Calculated properties

r²SCAN predicts that a (100)-cut slab of intermetallic FeNi4 (about 7 Å thick ({211} on the underlying cubic axes)) has a net magnetic moment μ of 1.16 μB/atom. r2SCAN+SOC gives Cu2ZnSnS4 (copper zinc tin sulfide) [Pmc2_1, No. 26] a formation energy from the elements of -0.54 eV per atom. Measurements on Cu2ZnSnS4 (I-4) find a formation enthalpy of -467.6 kJ/mol. r²SCAN predicts that a substitutional Au impurity at the Ir site (Au_Ir) in A15 V3Ir [Pm-3n, No. 223] (1 in 8) has a mean density of states in a window of roughly ±0.4 eV centred on E_F of 0.814 states/eV per atom. r²SCAN predicts that a neutral Se vacancy (V_Se) in Hf6FeSe2 (hafnium iron selenide) [P31m, No. 157] (27-atom cell) has a mean radial displacement of the defect's first coordination shell (positive outward) of 0.006 Å and a largest displacement magnitude among host-lattice atoms of 0.089 Å. HSE predicts that Tl3AgH4 [Imm2] has a volume of 18.4 A^3/atom. optB86b-vdW gives Pd10ZnAg [C2/m] a mean density of states in a window of roughly ±0.4 eV centred on E_F of 1.292 states/eV per atom. r²SCAN predicts that a substitutional Fe impurity at the Co site (Fe_Co) in intermetallic Ir4CoAl5 [P4/mmm, No. 123] (1 in 4) (remark: doubtful) has a substitution energy E_sub of 0.60 eV. r2SCAN+rVV10 predicts that a neutral Sn-on-S antisite (site 5 of 8) in Ti2SnPtS8 [P3m1] (36-atom cell, from the pure elements) has a ΔE_f of 1.94 eV. r2SCAN+rVV10 predicts that the (001) surface plane of intermetallic Ru5Ir6Co [Immm, No. 71] (5.7 Å film) (remark: doubtful) has a net magnetic moment μ of 0.30 μB/atom. PET-OMat-S (machine-learned potential) predicts that intermetallic PtNi4CuAl4 [Amm2, No. 38] (remark: without LO-TO splitting) has a highest phonon wavenumber at q = 0 (without LO–TO splitting) of 359 1/cm. GGA-PBEsol gives the (100) surface plane of PuPd2Si2 (plutonium palladium silicide) [I4/mmm, No. 139] (4.0 Å film) (remark: not the ground state) an electron work function of 4.22 eV. HSE gives the (010) surface plane of FeNb2O6 (iron(II) niobate) [C2/m, No. 12] (3.7 Å film) a calculated E_g of 2.50 eV. Measurements on bulk FeNb2O6 (columbite, Pbcn) find an optical gap of 2.08 eV (Fe2+ to Nb5+ charge-transfer transition). r2SCAN+rVV10 predicts that intermetallic MnCo4 [I4/m, No. 87] has a formation energy from the elements of -0.02 eV per atom. EAM (force field) gives intermetallic TaTi5WCo5 [Imm2, No. 44] a Voigt–Reuss–Hill shear modulus of 35.67 GPa, an E_Hill of 98.42 GPa, a highest zone-center phonon frequency of the computed cell of 284.3 1/cm, an alloy formation enthalpy from the Immm parent compounds Ti6WCo5 and Ta6WCo5 of -1.580 meV per atom, a Poisson's ratio (Hill) of 0.379 and a polycrystalline longitudinal sound velocity of 4.679 km s⁻¹. HSE gives MgNi2H3 (magnesium nickel hydride) [Cmce, No. 64] a calculated E_g of 0.00 eV. r2SCAN+rVV10 predicts that V2ZnN (vanadium zinc nitride) [P6_3/mmc, No. 194] has a mean density of states in a window of roughly ±0.2 eV centred on E_F of 0.654 states/eV per atom.